Calculated properties

FrK3I4 (francium potassium iodide) [Cmmm] by DD-RSH-CAM => calculated band-gap energy 6.31 eV
MgAl2SnO6 (magnesium aluminum tin oxide) [R3], +1.5% biaxial strain in the (0001) plane by DFT (r2SCAN) => calculated band-gap energy 3.90 eV
Ni-Ag-Bi compound Ni3Ag2Bi [P-6m2] by HISS => calculated band-gap energy 0.00 eV
Al3GaN3P [Cm], +3% biaxial strain in the (010) plane by HISS (remark: doubtful) => calculated band-gap energy 0.41 eV
chalcopyrite InCuSe2 by hybrid DFT (HSE06) => calculated band-gap energy 0.76 eV; vs expt.: band gap = 1.0 eV (chalcopyrite, direct)
FrGaO2 (francium gallium oxide) [I-42d], -3.6% biaxial strain in the (001) plane by HSE12 => calculated band-gap energy 5.10 eV
Sc2SSe2 [R-3m] by HSE06+D3 => calculated band-gap energy 1.98 eV
rutile SnO2 [P4_2/mnm], +2.4% biaxial strain in the (110) plane by hybrid DFT (HSE06) => calculated band-gap energy 2.35 eV; vs expt.: unstrained SnO2 (tetragonal, P42/mnm): band gap = 3.6 eV
ordered Ga0.25Al0.75Sb [P-4m2] by evGW0@PBEsol => calculated band-gap energy 1.45 eV
MgRbAsBr6 [P312] by DFT-LDA => calculated band-gap energy 3.06 eV
KPtO6I [P312], +0.75% biaxial strain in the (11-20) plane by r2SCAN0 => calculated band-gap energy 4.86 eV
ordered CsLaZn0.5Cd0.5Te3 [Amm2] by DFT (r2SCAN) => calculated band-gap energy 2.07 eV
Zn2HgCdMg2Te6 [P2] by DFT-LDA => calculated band-gap energy 0.18 eV
KYSe2 (potassium yttrium selenide) [R-3m] by hybrid DFT (HSE06) => calculated band-gap energy 2.82 eV
NbWB (niobium tungsten boride) [Cmcm] by WC => calculated band-gap energy 0.00 eV
AlIn5As2Sb4 [P3m1], +1% biaxial strain in the (0001) plane by B3PW91 => calculated band-gap energy 0.43 eV
Mg-Zr-Sn compound MgZr2Sn [P4/mmm] by DFT (r2SCAN) => calculated band-gap energy 0.00 eV
NaCl-type MgSe, at 3 GPa by TASK => calculated band-gap energy 4.18 eV; vs expt.: MgSe (zinc blende, F-43m) at ambient pressure: band gap = 4.05 eV (300 K)
Pb2Bi2STe4 [R3m] by PBE0 => calculated band-gap energy 1.07 eV
Mg2GaSi [Amm2] by r2SCAN+SOC => calculated band-gap energy 0.00 eV
CdZn2O3 (cadmium zinc oxide) [P6_3mc] by DD-r2SCANH => calculated band-gap energy 2.03 eV
Zr-Nb-Al compound ZrNbAl [P6_3/mmc] by hybrid DFT (HSE06) => calculated band-gap energy 0.00 eV
AlBAs2 [P-4m2], +1.6% uniaxial strain along [001] by TPSSh => calculated band-gap energy 1.17 eV
Cd2NF [I4_1/amd] by hybrid DFT (HSE06) => calculated band-gap energy 0.00 eV; vs expt.: Cd2NF (alloy, Fm-3m): optical gap = 2.48 eV (298 K, UV-vis diffuse reflectance)
Ti-Cu-Sn compound TiCu2Sn [I4/mmm], on the lattice of TiPd2Sn by HISS => calculated band-gap energy 0.00 eV
Ti-Zr-Mo compound Ti2ZrMo2 [R-3m] by DFT-LDA => calculated band-gap energy 0.00 eV
In2CuGa3O6 (indium copper gallium oxide) [C2/m], +3% biaxial strain in the (001) plane, other dimensions held by DFT-LDA => calculated band-gap energy 0.00 eV
MgHg2S3 (magnesium mercury sulfide) [Cc], +2.4% uniaxial strain along [010] by WC => calculated band-gap energy 0.68 eV
KLiTe (potassium lithium telluride) [P4/nmm] by rSCAN => calculated band-gap energy 3.01 eV
Ti-Ru-Al compound Ti4Ru3Al [Pmmm] by HSE12s+SOC => calculated band-gap energy 0.00 eV
Ge2As2Te5 [P-3m1], -0.75% uniaxial strain along [11-20] by CAM-B3LYP => calculated band-gap energy 2.37 eV
CsCl-type ZnY, at 1 GPa by LDA+SOC => calculated band-gap energy 0.00 eV; vs expt.: ZnY (Pm-3m) at ambient pressure: band gap = 0 eV (a metal, no gap)